Calculations on a neutral Si vacancy (VSi) in Sc4Ir7Si6 (scandium iridium silicide) in Im-3m (34-atom simulation cell, with respect to the elemental phases) with PBEsol yield a defect formation energy of 3.86 eV.
Calculations on Cd2SeSO8 in Pm with PBE yield a density of 4.659 g/cm^3, an avg. NN distance rNN of 1.700 Å, an a-axis lattice constant of 4.992 Å, a unit-cell edge length b of 6.611 Å, a c lattice constant of 5.013 Å and an angle between the a and c axes of the conventional cell of 92.05 degrees.
With SevenNet-l3i5 (machine-learned potential), we obtain for a neutral As vacancy in Al3As2Sb in I-4m2 (54-atom cell, from the pure elements) a defect formation energy of 3.35 eV.
Experimentally, CaBr2 (Pnnm) has a volume of 32.74 Å³/atom (diffraction). With PET-MAD-S 1.6 (machine-learned potential), we obtain for CaCl2-type calcium bromide in Pnnm an average volume per atom of 33.0 Å3/atom.
As measured, TiPtSn (F-43m) has a = 6.16 Å (diffraction). Calculations on half-Heusler TiPtSn with r2SCAN yield an a-axis lattice constant of 6.188 Å.
Calculations on a sheet of PtS2 in P-3m1 (2 layers) with r²SCAN+rVV10 yield an electron band mass of 0.39 m0.
Calculations on WCrGe2Si2 in Amm2 with PBEsol yield a calculated bandgap of 0.00 eV.
In the lab, TiCo2Sn (Fm-3m) shows a saturation moment per atom of 0.4875 μB (L2_1 full Heusler). With LDA, we obtain for full-Heusler TiCo2Sn a total magnetic moment per atom of 0.44 Bohr magnetons per atom.
With PBEsol, we obtain for a neutral C interstitial defect (C_i) in Ni-Al compound NiAl2 in I4/mmm (27-atom supercell) a maximum change in position of a host atom of 0.234 Å.
With PBEsol, we obtain for the (100) surface of Pd4S in P-421c (10.2 Å film) a density of states within about 0.2 eV of the Fermi energy of 0.845 states/eV per atom.
Calculations on Ni2FePt in P4/mmm with PBEsol yield an a-axis lattice constant of 2.572 Å, a c lattice constant of 3.616 Å, a density of 12.79 g/cm^3, an avg. NN distance rNN of 2.564 Å, a mean separation ⟨d⟩ between iron and its 12 closest neighbors of 2.567 Å and a mean separation ⟨d⟩ between platinum and its 12 closest neighbors of 2.567 Å.
With PBE, we obtain for a neutral O vacancy (site 2 of 4) in CdInAlO4 in R3m (28-atom cell, from the pure elements) a defect formation energy of 3.97 eV.